Simulation summary

| formula | symmetry | functional | result | expt. |
|---|---|---|---|---|
| CdSc2Se4 | Fd-3m | HSE06 hybrid DFT | calculated minimum direct band gap 1.35 eV | - |
| monoclinic Hf2TiO6 | P21/c, No. 14 | HSE06 hybrid DFT | calculated minimum direct band gap 4.55 eV; calculated E_gap with SO coupling 4.55 eV | - |
| rhombohedral In4SnSe2S6 | R3m, No. 160 | HSE06 hybrid DFT | calculated minimum direct band gap 0.88 eV | - |
| monoclinic Cs3K2Sr2Ta2O8F3 | P21/c, No. 14 | PBE0 | calculated minimum direct band gap 5.99 eV; calculated density 4.21 g/cm3; energy above the lowest-energy combination of other phases 19 meV atom⁻¹ | - |
| BaTiSe3 | Pnma | HSE06 hybrid DFT | calculated minimum direct band gap 0.59 eV; calculated E_gap with SO coupling 0.53 eV | BaTiSe3 (P31c): band gap = 0.2 eV (lowest absorption edge in polarised infrared transmission) |
| rhombohedral BeCO3 | R-3, No. 148 | HSE06 hybrid DFT | calculated minimum direct band gap 7.66 eV | - |
| trigonal Si2C2O3F6 | P321, No. 150 | HSE06 hybrid DFT | calculated minimum direct band gap 8.06 eV | - |
| trigonal CaCdIn(OH)S3 | P3m1, No. 156 | HSE06+D3 | calculated minimum direct band gap 1.52 eV; calculated E_gap with SO coupling 1.50 eV; calculated density 4.16 g/cm3; energy above the lowest-energy combination of other phases 63 meV atom⁻¹ | - |